At the r²SCAN+rVV10 level, La5Cu3GaSi4BrF (R3m) shows a bulk modulus B$_{0}$ of 75 GPa.
At the r²SCAN+rVV10 level, trigonal MoBS$_{3}$ (P$\bar{3}$m1, #164) shows a bulk modulus B$_{0}$ of 58 GPa.
According to r2SCAN, tetragonal ScTaC$_{2}$ (I4$_{1}$/amd, #141) has a bulk modulus B$_{0}$ of 250 GPa.
According to r2SCAN, rhombohedral Ca$_{5}$Ir$_{2}$ICl (R3m, #160) has a bulk modulus B$_{0}$ of 33 GPa.
According to r2SCAN, Ca3Y2GeS4 (C2/m) has a bulk modulus B$_{0}$ of 67 GPa.
According to r2SCAN, cubic Ta$_{4}$Ni$_{25}$ (I$\bar{4}$3m, #217) has a bulk modulus B$_{0}$ of 221 GPa.
At the r²SCAN+rVV10 level, tetragonal LaBiS (P4/nmm, #129) shows a bulk modulus B$_{0}$ of 69 GPa.
At the r2SCAN level, Mg2Ti3Pd17Au6 (P4/mmm) shows a bulk modulus B$_{0}$ of 169 GPa.
According to r²SCAN+U, tetragonal CrVTeO$_{6}$ (P4$_{2}$nm, #102) has a bulk modulus B$_{0}$ of 221 GPa.
According to r²SCAN+rVV10, hexagonal NbTe$_{2}$ (P6$_{3}$/mmc, #194) has a bulk modulus B$_{0}$ of 34 GPa.
According to r2SCAN, α-Si$_{3}$N$_{4}$ has a bulk modulus B$_{0}$ of 240 GPa. As measured, it has a bulk modulus of 228.5 GPa (powder, 295 K, X-ray diffraction under static compression to 48 GPa).
At the LDA level, tetragonal Rh$_{3}$Pd$_{2}$Be$_{3}$ (P4/mmm, #123) shows a bulk modulus B$_{0}$ of 239 GPa.
According to r2SCAN, cubic Ac$_{4}$Al$_{3}$CrO$_{12}$ (Im$\bar{3}$m, #229) has a bulk modulus B$_{0}$ of 201 GPa.
According to r2SCAN, rhombohedral Ti$_{4}$Au$_{6}$N$_{3}$ (R$\bar{3}$m, #166) has a bulk modulus B$_{0}$ of 183 GPa.
According to r²SCAN+rVV10, cubic LiPtZn$_{2}$ (Fm$\bar{3}$m, #225) has a bulk modulus B$_{0}$ of 124 GPa.
At the r2SCAN level, rhombohedral Pt$_{3}$Au$_{2}$ (R$\bar{3}$m, #166) shows a bulk modulus B$_{0}$ of 221 GPa.